At the SevenNet-l3i5 (machine-learned potential) level, Co4PtAl5 [P4/mmm, #123] (ε_biax = -0.8% in the (001) plane) shows a cell volume per atom of 12.1 A^3/atom. At the HSE06 level, NbAuAl [P63/mmc, #194] shows a near-Fermi-level density of states (DOS, window half-width ≈ 0.2 eV) of 0.421 states/eV per atom, a G_VRH of 81.04 GPa, a Young's modulus E in the Hill approximation of 210.2 GPa, an elastic modulus C11 of 295.7 GPa, an elastic modulus C12 of 139.2 GPa and an elastic modulus C13 of 106.0 GPa. According to optPBE-vdW, Nb5CuAl4 [P4/mmm] (-0.8% biaxial strain in the (110) plane) has a near-Fermi-level density of states (DOS, window half-width ≈ 0.2 eV) of 0.624 states/eV per atom, a strain energy of 0.404 meV per atom and a mean in-plane stress (negative in compression) of -0.603 GPa. According to PBEsol, HfZrO4 [P-4m2] (-1.2% biaxial strain in the (001) plane) has a lattice parameter a of 3.526 Å, a lattice constant c of 5.182 Å, a density of 8.599 g/cc, an average distance from each atom to its closest neighbor of 2.055 Å, a shortest Zr–X distance (X in the first shell) of 2.061 Å and a longest Zr bond length in the first coordination shell of 2.061 Å. According to LDA, Ba5Mg [C2/m, #12] has a calculated band gap of 0.00 eV. According to rVV10, C8H10N2Se6 [P1, #1] has a G_VRH of 5.84 GPa, a Young's modulus E in the Hill approximation of 15.66 GPa and a Poisson's ratio (Hill) of 0.342. At the PET-MAD-S 1.6+D3(BJ) (machine-learned potential) level, ZnSe [P63mc, #186] (-1.6% uniaxial deformation along [11-20]) shows a cell volume per atom of 22.2 A^3/atom. As measured, unstrained ZnSe (F-43m) has a volume of 22.76 Å³/atom (diffraction). At the r²SCAN level, Ti3Pb [I4/mmm, #139] shows a calculated band gap of 0.00 eV. According to r2SCAN+rVV10, Ti2WSe6 [C2/m, #12] has a cell volume per atom of 21.9 A^3/atom. At the HSE06 level, FeGeO2 [P4/nmm] (on the lattice of SnGeO2) shows a net spin moment of 1.00 μB/atom. According to PBEsol, RbKSc2S4 [P-6m2] has a mh* (harmonic average over directions) of 0.556 m0. At the rev-vdW-DF2 level, C5As4 [R3c] shows a formation energy per atom of 1.39 eV per atom.